Comparing methods with experiment: transverse speed of sound

W (Im-3m)
- calculated, PBE: 2.807 km/s
- calculated, rev-vdW-DF2: 2.82 km/s
- calculated, GFN1-xTB (tight binding): 2.805 km/s
- calculated, PBEsol: 2.845 km/s
- calculated, LDA: 2.841 km/s
- calculated, vdW-DF2: 2.695 km/s
- calculated, HSE06: 2.981 km/s
- calculated, MS2: 2.88 km/s
- expt.: 2.873 km/s
- expt.: 2870 m/s, or 2.87 km/s (bcc)
- expt.: 2.89 km/s (ultrasonic)

diamond cubic Si (Fd-3m)
- calculated, vdW-DF-cx: 5.18 km/s
- calculated, revTPSS: 5.172 km/s
- calculated, PBE: 5.241 km/s
- calculated, PBEsol: 5.145 km/s
- calculated, PET-OMat-S (machine-learned potential): 5.118 km/s
- calculated, MS2: 5.53 km/s
- calculated, r²SCAN: 5.454 km/s
- calculated, GFN1-xTB (tight binding): 4.707 km/s
- expt.: 5.39 km/s (single crystal)
- expt.: 5.5 km/s

BaMgF4 (Cmc21)
- calculated, r²SCAN: 2.74 km/s
- expt.: 2.704 km/s (orthorhombic, 293 K, Hill average of single-crystal constants, ultrasonic pulse)

α-Co2SiO4
- calculated, r2SCAN+D4: 3.59 km/s
- calculated, PBE+U: 3.36 km/s
- calculated, LDA: 3.28 km/s
- calculated, PBEsol: 3.29 km/s
- calculated, r²SCAN: 3.63 km/s
- calculated, r2SCAN+rVV10: 3.64 km/s
- calculated, r2SCAN+U: 3.63 km/s
- expt.: 3.621 km/s (300 K, isotropic average from elastic moduli)
- expt.: 3.63 km/s (olivine, 298 K, Hill average from measured single-crystal elastic constants, resonance)

orthorhombic Cu2GeSe3
- calculated, r²SCAN: 2.27 km/s
- calculated, PET-OMAD-S (machine-learned potential): 2.047 km/s
- calculated, PBEsol: 2.196 km/s
- expt.: 2.41 km/s (298 K, ultrasonic)

EuAgSb (P63/mmc)
- calculated, r2SCAN+rVV10: 2.02 km/s
- expt.: 2 km/s (hexagonal, Ag site fully occupied, ceramic, ultrasonic pulse receiver)

skutterudite IrSb3
- calculated, vdW-DF-cx: 2.61 km/s
- calculated, r2SCAN+D3: 2.76 km/s
- calculated, PBEsol: 2.63 km/s
- calculated, revPBE: 2.57 km/s
- calculated, PBE: 2.58 km/s
- calculated, r2SCAN+D4: 2.75 km/s
- calculated, OFR2: 2.68 km/s
- calculated, LDA: 2.66 km/s
- expt.: 2717 m/s, or 2.717 km/s (skutterudite, 298 K, ultrasonic)

spodumene (LiAlSi2O6)
- calculated, r²SCAN: 5.19 km/s
- expt.: 4813 m/s, or 4.813 km/s (spodumene, isotropic Voigt-Reuss-Hill average from single-crystal elastic constants)

rhombohedral Sb2Te3 (R-3m)
- calculated, r²SCAN: 1.42 km/s
- calculated, LDA: 2.02 km/s
- calculated, PBEsol: 1.92 km/s
- calculated, OFR2: 1.53 km/s
- calculated, BEEF-vdW: 1.31 km/s
- calculated, r2SCAN+D3: 1.78 km/s
- calculated, vdW-DF3-opt2: 1.89 km/s
- calculated, PBE: 1.42 km/s
- expt.: 1.75 km/s (polycrystal, 300 K, resonant ultrasound)

Al2SiO4F2 (Pnma)
- calculated, r²SCAN: 5.71 km/s
- expt.: 5.3 km/s (topaz)

akimotoite (MgSiO3) (R-3)
- calculated, PBEsol: 5.773 km/s
- calculated, PET-OMat-S (machine-learned potential): 5.674 km/s
- calculated, SevenNet-0 (machine-learned potential): 5.47 km/s
- calculated, PET-OMAD-S (machine-learned potential): 5.753 km/s
- calculated, PET-MAD-S 1.6 (machine-learned potential): 5.922 km/s
- calculated, r²SCAN: 5.94 km/s
- calculated, PBE: 5.64 km/s
- calculated, LDA: 5.86 km/s
- expt.: 5.9 km/s (ilmenite, 298 K, isotropic aggregate (VRH))

permingeatite (Cu3SbSe4)
- calculated, r2SCAN+rVV10, from the elastic constants: 2 km/s
- calculated, r²SCAN: 2.03 km/s
- expt.: 1.8 km/s (298 K, ultrasound)
- expt.: 2.01 km/s (at room temperature, on a polycrystal of 96.6% density)
- expt.: 2.012 km/s (polycrystal, 96.6% dense, 295 K, sound velocity measurement)

β-Mn2GeO4
- calculated, r2SCAN+U: 3.51 km/s
- expt.: 3.68 km/s (polycrystal, 97.9% dense, ultrasonic pulse superposition)

bcc Fe
- calculated, AM05: 3.395 km/s
- calculated, BLYP: 2.87 km/s
- calculated, r²SCAN: 2.9 km/s
- calculated, PBEsol: 3.467 km/s
- calculated, PBE: 3.207 km/s
- calculated, revPBE+D3: 3.47 km/s
- calculated, optB86b-vdW: 3.384 km/s
- calculated, r2SCAN+D4: 2.92 km/s
- expt.: 3.22 km/s (soft iron)
- expt.: 3.24 km/s (polycrystal, 295 K)
- expt.: 3224 m/s, or 3.224 km/s (293 K)

CaSnO3 (Pnma)
- calculated, r²SCAN: 4 km/s
- expt.: 4.02 km/s (orthorhombic, polycrystal)
- expt.: 3.87 km/s (perovskite structure, polycrystal)

zinc-blende ZnS (F-43m)
- calculated, PBE: 2.867 km/s
- calculated, PBEsol: 2.864 km/s
- calculated, r2SCAN+D3(BJ): 2.948 km/s
- calculated, r²SCAN: 2.96 km/s
- calculated, BEEF-vdW: 2.88 km/s
- calculated, r2SCAN, from the elastic constants: 2.96 km/s
- calculated, LDA: 2.92 km/s
- calculated, revPBE+D3: 2.75 km/s
- expt.: 2.56 km/s (sphalerite, mean value for mineral)
- expt.: 2.776 km/s (295 K, Voigt-Reuss-Hill average of measured elastic constants)
- expt.: 2.78 km/s (from the shear modulus and density)